Simulation summary

formula, space group, case, experiment, method, remark, result
Cd3Fe7Ba2O14, C2/m, -, -, DFT (r2SCAN), -, maximum local spin moment 4.080 μB
GaTlSeTe, Cm, -, -, DFT (PBEsol), -, density 6.958 g/cm^3; mean nearest-neighbour (NN) spacing 2.641 Å; lattice parameter along the a axis 19.25 Å; b-axis lattice constant 4.070 Å; unit cell dimension c 9.092 Å; angle β between the conventional lattice vectors a and c 104.9 °
MgCu2Cd3O6, P4mm, -, -, DFT (LDA), -, "near-Fermi-level density of states (DOS, window half-width ≈ 0.4 eV) 0.323 states/eV per atom"
CaZrO3, Cm, "-2.4% biaxial strain in the (010) plane, other dimensions held", -, DFT (PBE), doubtful, reciprocal of the direction-averaged inverse hole effective mass 2.824 m_e
AlPdRhFe, Pmmm, -, -, MACE-MPA-0 (machine-learned potential), not the ground state, bulk modulus B 186 GPa
PbSnSSe, R3m, -, -, DFT (PBEsol), -, effective mass of electrons 0.39 m_e
cubic Laves phase PbAu2, -, "biaxial ε_∥ = +2%, (001) plane", -, DFT (PBEsol), doubtful, energy difference ΔE with respect to the unstrained lattice 5.328 meV per atom
Zn2MgCd3O6, P31m, -, -, DFT (r2SCAN), without LO-TO splitting, highest phonon wavenumber at q = 0 (without LO–TO splitting) 558 cm⁻¹
brownmillerite Fe2Sr2O5, Ima2, AFM stacking of FM (100) layers, Fe2Sr2O5 (Ima2): volume 13.57 Å³/atom (diffraction), DFT (PBE), doubtful, V/N 14 Å^3/atom
Sn2LaNaO6, Fm-3m, under an applied pressure of 12 GPa, -, DFT (PBE), -, density 6.512 g/cm^3; mean nearest-neighbour (NN) spacing 2.156 Å; d_min(Sn–any atom) 1.991 Å
γ′-trinickel aluminide, -, -, -, DFT (PBEsol), without LO-TO splitting, highest phonon wavenumber at q = 0 (without LO–TO splitting) 343 cm⁻¹
BaSrHfZrO6, Pmmm, -, -, DFT (r2SCAN), -, effective mass of electrons 0.52 m_e
TaTi4C5, R-3m, +1.5% uniaxial strain along [0001], -, DFT (r2SCAN), -, "near-Fermi-level density of states (DOS, window half-width ≈ 0.2 eV) 0.210 states/eV per atom; energy difference ΔE with respect to the unstrained lattice 3.400 meV per atom; σ (uniaxial, tension positive) 7.214 GPa"
Ni2SrAs2, I4/mmm, -, -, DFT (r2SCAN), without LO-TO splitting, highest phonon wavenumber at q = 0 (without LO–TO splitting) 237 cm⁻¹
NiAs-type VP, P63/mmc, -, volume 13.62 Å³/atom (diffraction), MACE-MPA-0 (machine-learned potential), -, V/N 13 Å^3/atom
ordered Ti0.5Hf0.5Ge, P-6m2, -, -, DFT (LDA), -, V/N 17 Å^3/atom